- (100)-oriented TaAsP surface in No. 12, d_slab = 11.9 Å: PBEsol surface energy 1.82 J/m2
- Cd2AsPSe6 in No. 146, nanosheet, thickness 1 layer: rVV10 (remark: doubtful) electron affinity 4.95 eV
- PdTeSe in No. 156, Cl atom occupying a Se lattice site (Cl(Se)), 1 of 9 replaced: LDA lattice constant a 3.873 Å, lattice constant c 4.866 Å, mean distance from the doped site to its 3 nearest neighbours 2.588 Å, change in volume per atom 0.446 %
- TiSnS4 in No. 74: MACE-MPA-0 (machine-learned potential) volume 22.2 Å³/atom
- Ge2SSe in P21/m: GW (G0W0@PBE) calculated band gap 1.49 eV; vs measured: Ge2SSe (alloy, Pnma): band gap = 1.38 eV (polarised absorption and photoreflectance)
- ZrSe3 in P21/m, neutral Se vacancy (site 2 of 3), 32-atom cell: GFN1-xTB (tight binding) density of states within about 0.4 eV of the Fermi level 0.201 states/eV per atom
- (100)-oriented Ga2NP surface in No. 31, d_slab = 7.0 Å: PBE+D4 ionization energy 5.58 eV
- (010)-oriented LiAsSe2 surface in No. 9, d_slab = 13.5 Å: PET-OMat-S (machine-learned potential) surface energy 0.17 J/m2
- Na3SbS4 in I-43m, (001) surface, 10.7 Å film: r²SCAN electron affinity 3.96 eV
- (010)-oriented LiAg3Pd2H4 surface in No. 38, d_slab = 9.2 Å: PBE surface energy 0.51 J/m2
- (11-20)-oriented Ni2SeS surface in No. 187, d_slab = 7.1 Å: CHGNet 0.3.0 (machine-learned potential) surface energy -0.10 J/m2
- Ga2SeS in No. 164, nanosheet, thickness 1 layer: vdW-DF2 calculated smallest direct gap 2.324 eV
- (001)-oriented B1 magnesia surface, d_slab = 8.5 Å: PET-OMAD-S (machine-learned potential) surface energy 0.98 J/m2; vs measured: surface energy = 1.2 J/m² (rock-salt, (001) face)
- PtCu5 in No. 12: MEAM (force field) lowest optical phonon at the zone centre (negative if imaginary) 91.32 cm⁻¹
- GeSi5N8 in Pm, O substituting for N (site 1 of 8), 1 in 16: PBE lattice constant a 7.801 Å, lattice constant b 2.953 Å, lattice constant c 7.891 Å, mean distance from the doped site to its 3 nearest neighbours 1.893 Å, change in volume per atom 1.794 %
- SiGe in No. 160, Ga atom occupying a Si lattice site (Ga(Si)) (site 1 of 5), 20% Ga doping: PBEsol lattice constant a 3.930 Å, lattice constant c 48.47 Å, mean distance from the doped site to its 4 nearest neighbours 2.427 Å, change in volume per atom 1.598 %
- L12 AuPd3 in Pm-3m, (111) surface, 9.1 Å film: PBEsol density of states within about 0.2 eV of the Fermi level 1.520 states/eV per atom
- (100)-oriented TiPtSi2 surface in No. 31, d_slab = 6.1 Å: PBE mean distance to the nearest neighbour 2.506 Å, distance between the film's outermost nuclei 4.315 Å, shortest distance between two atoms 2.435 Å
- chromium metal (Cr), (001)-oriented slab, thickness of about 10 Å, with substitution of the outermost Cr by Mn: WC (remark: doubtful) density of states within about 0.2 eV of the Fermi level 0.636 states/eV per atom, spin polarisation near the Fermi level 1.24 %, largest spin moment on one atom 3.062 μB
- Ba5Si3 in No. 130: r²SCAN+SOC (remark: doubtful: it includes the strain energy of another functional's geometry) formation energy -0.46 eV/atom; vs measured: formation enthalpy = -339 kJ/mol (give or take 0.054, by Knudsen effusion)
- HfSnS4, Cl atom occupying a S lattice site (Cl(S)) (next to 2 Hf and 1 Sn) in a sheet, 12.5% Cl doping: PBEsol density of states within about 0.4 eV of the Fermi level 0.159 states/eV per atom
- InGa4AlP6 in No. 156, neutral Al on the P site (Al(P)) (site 2 of 6), 36-atom supercell, referenced to the pure elements: r²SCAN formation energy 2.92 eV
- Ti3Cr2N5 in R-3m, C substituting for N (next to 6 Ti), 20% C: r²SCAN (remark: not the ground state) density of states within about 0.4 eV of the Fermi level 0.246 states/eV per atom, spin polarisation near the Fermi level -19.29 %, net spin moment of the cell 5.137 μB, largest spin moment on one atom 2.346 μB
- VSn2PtS8 in No. 3: vdW-DF2 net magnetic moment 0.10 μB/atom